Simulation summary

When NaTl3Br4 (Cmmm) (+3% uniaxial strain along [010]) is calculated with r²SCAN (remark: without LO-TO splitting), the highest zone-center phonon is 117 cm⁻¹. When SnNi6Ta (P4/mmm, tetragonal) is calculated with r²SCAN, the phonon-limited resistivity at 300 K is 38.0 μΩ cm. We ran HSE06 on SnCdPbS3 (P3m1, trigonal) (+0.75% biaxial strain parallel to (0001)) and found that its strain normal to the (0001) plane is -0.762 %. When TiCu2Sr2Se5 (C2/m, monoclinic) is calculated with MACE-MPA-0 (machine-learned potential), the lowest optical phonon at the zone centre (negative if imaginary) is -78.95 cm⁻¹. In the lab, GaS (P63/mmc) shows a volume of 21.57 Å³/atom (diffraction). We ran LDA on beta-gallium(II) sulfide (P63/mmc, hexagonal) and found that its volume is 20.7 Å³ per atom. We ran PBEsol+SOC on TlIr5 (Cmmm, orthorhombic) (using the Pt5Tl cell parameters) and found that its theoretical band gap is 0.00 eV. We ran PET-OMAD-S (machine-learned potential) on Sn3Ge4C (P3m1, trigonal) and found that its lowest optical phonon at the zone centre (negative if imaginary) is 27.06 cm⁻¹. We ran r²SCAN+SOC on AlZn3 (Cmmm, orthorhombic) (remark: doubtful) and found that its density of states within about 0.2 eV of the Fermi level is 0.255 states/eV per atom. When ZnC4H4Se4 (C2, monoclinic) is calculated with r²SCAN, the static dielectric constant is 5.0. We ran r²SCAN on ScGaAl2N4 (P3m1) (+0.5% uniaxial strain along [0001]) (remark: without LO-TO splitting) and found that its highest zone-center phonon is 782 cm⁻¹. When Li2O (P42/mnm) (-1.5% uniaxial strain along [100]) is calculated with PBEsol+D3(BJ), the energy relative to the unstrained cell is -0.073 meV/atom and the uniaxial stress, positive in tension is 0.020 GPa. When Ga2In2BSb5 (I-4m2, tetragonal) is calculated with MACE-MPA-0 (machine-learned potential), the lowest optical phonon at the zone centre (negative if imaginary) is 37.01 cm⁻¹.